1. rhombohedral Ag₂Cu₃Cl₄Br (112̄0) surface (R3m), film 5.9 angstroms in thickness: DFT (LDA) (remark: doubtful: it includes the strain energy of another functional's geometry) surface energy 0.12 J/m²
2. SbSeI (Pnma), Br substituting for I, 1 in 8: HSE06@PBE theoretical widest gap near the Fermi level 1.919 eV, theoretical gap between filled and empty levels 1.919 eV [experiment: undoped SbSeI (SbSI type, Pnma): band gap 1.61 eV]
3. monoclinic ordered Hf₀.₄Ti₀.₆N (C2/m), substitutional O on the N site (site 1 of 3), site fraction 1/15: MACE-MPA-0 (machine-learned potential) substitution energy -1.67 eV
4. tetragonal ordered Mo₀.₅W₀.₅O₃ (P4mm): HSE06@PBE theoretical band gap 1.78 eV
5. BiSbSe2Te (R-3m), sheet, 3 layers: DFT-HSE06 (remark: doubtful) electron affinity 4.79 eV
6. rhombohedral WSSe (R3m), isolated sheet, number of layers: 1: WC theoretical smallest direct gap 1.852 eV [experiment: WSSe (alloy, P63/mmc): optical gap 1.77 eV (1 layer, micro-photoluminescence peak)]
7. orthorhombic PbSiGe₂ (100) surface (Pmn2₁), film 8.4 angstroms in thickness: DFT (LDA) (remark: doubtful: it includes the strain energy of another functional's geometry) surface energy 0.85 J/m²
8. HfO₂, (100) surface slab, ~10 Å thick: DFT-PBE ionization potential 7.13 eV
9. Cs2CdF4 (I4/mmm), (001) surface, 14.9 Å film: DFT-HSE06 electron affinity 1.07 eV
10. trigonal TiMoC (112̄0) surface (P3m1), film 6.0 angstroms in thickness: DFT-PBE (remark: doubtful: it includes the strain energy of another functional's geometry) surface energy 3.07 J/m²
11. Pb2HfTiO6 (P4mm), In substituting for Pb, 1 in 6: DFT-HSE06 theoretical gap between filled and empty levels 1.403 eV, net spin moment of the cell 1 μB, largest spin moment on one atom 0.195 μB
12. rock-salt HfN (001) surface (Fm3̄m), film 6.7 angstroms in thickness: DFT-PBEsol surface energy 1.72 J/m²
13. HfZrSe4 (C2/m): HSE06@PBE (remark: doubtful: the step to a band edge, which was taken from another method's bands, may not hold here) theoretical band gap 0.88 eV
14. perovskite GdScO₃ (001) surface, film 8.2 angstroms in thickness: DFT-PBEsol electron affinity 2.84 eV
15. trigonal CdAl₂HfO₆ (112̄0) surface (P3̄m1), film 5.1 angstroms in thickness: HSE06@PBE ionization potential 6.96 eV
16. PtCdPb, (110) film, about 9 Å thick, with Hg for the outermost Cd: revPBE work function 4.18 eV
17. orthorhombic ordered Ta₀.₅Nb₀.₅WMo (010) surface (Amm2), film 6.8 angstroms in thickness: DFT-PBEsol work function 4.78 eV
18. monoclinic Bi₃SbSe₃Te₃ (Cm): DFT-HSE06 theoretical band gap 0.54 eV
19. trigonal CdHgZnTe₃ (P3m1), neutral Hg vacancy defect, 24 atoms per supercell: DFT-PBE largest spin moment on one atom 0.000 μB
20. orthorhombic FePt₂Ni (110) surface (Pmmm), film 8.6 angstroms in thickness: DFT-PBEsol surface energy 2.02 J/m²
21. monoclinic ordered PbS₀.₄Se₀.₆ (C2/m), neutral Se vacancy defect (site 2 of 2), 30-atom supercell, referenced to the pure elements: MACE-MPA-0 (machine-learned potential) formation energy 2.00 eV
22. tetragonal La₂NiZnSb₄ (P4̄m2), neutral Zn vacancy defect, 32-atom supercell, referenced to the pure elements: PET-OMat-S (machine-learned potential) formation energy -0.11 eV
23. trigonal CuZnO₂ (P3m1): PBE+SOC (remark: doubtful) density of states within about 0.4 eV of the Fermi level 0.704 states/eV per atom
24. trigonal InAl₂As₃ (112̄0) surface (P3m1), film 4.1 angstroms in thickness: HSE06@PBE electron affinity 3.39 eV
25. In2GaSc3N6 (P31m): PET-OMAD-S (machine-learned potential) bulk modulus 143 GPa
26. ZrSiO4 (F-43m), (110) surface, 11.7 Å film: HSE06@PBE ionization potential 6.83 eV
27. InGaS2 (R3m), sheet, 3 layers: DFT-PBEsol (remark: doubtful) ionization potential 6.25 eV
28. trigonal Mg₆SeTe₅ (P3̄m1): DFT-PBEsol lattice constant a 4.126 Å, lattice constant c 20.19 Å, density 4.814 g/cm³, mean distance to the nearest neighbour 2.907 Å, shortest distance between two atoms 2.818 Å
29. monoclinic MgSiO₃ (C2/m): DFT-PBE volume 10.3 Å³ per atom [experiment: MgSiO3 (Pbca): volume 10.41 Å³/atom (diffraction)]
30. BP, isolated sheet: GFN1-xTB (tight binding) mean in-plane Young's modulus of the sheet 124.5 N/m
31. NiAs-type PtSb: DFT-PBE formation energy -0.41 eV per atom [experiment: formation enthalpy -105 kJ/mol (298.15 K, direct synthesis calorimetry)]
32. orthorhombic ordered In₀.₂₅Ga₀.₅Al₀.₂₅Sb (Pmm2), -2.25% (100) epitaxial strain, {100} in tetragonal indexing: HSE06@PBE theoretical widest gap near the Fermi level 0.720 eV, theoretical gap between filled and empty levels 0.720 eV